Computed values

compound	symmetry	case	theory	remark	result	measured
HfGeO4	I41/a	neutral Ge vacancy, 24-atom cell	DFT (PBEsol)	doubtful	maximum spin magnetic moment on a single atom 0.425 μB	-
FeCo2Si6	P-3m1	-	DFT (PBEsol)	without LO-TO splitting	top zone-centre optical mode 386 cm-1	-
ordered Mg0.5Zn0.5Cl2	P-4m2	Al atom occupying a Mg lattice site (Al_{Mg}), 1 out of 4	DFT (PBEsol)	doubtful: it includes the strain energy of another functional's geometry	energy of substitution 2.71 eV	-
copper selenophosphate	Pmn21	neutral missing Se atom (v_{Se}) (site 3 of 3), 32 atoms per supercell	r2SCAN meta-GGA	-	calculated largest gap near EF 0.393 eV; calculated E_gap (HOMO-LUMO) 0.393 eV	undoped Cu3PSe4 (Pmn21): band gap = 1.4 eV (powder, 295 K, diffuse reflectance)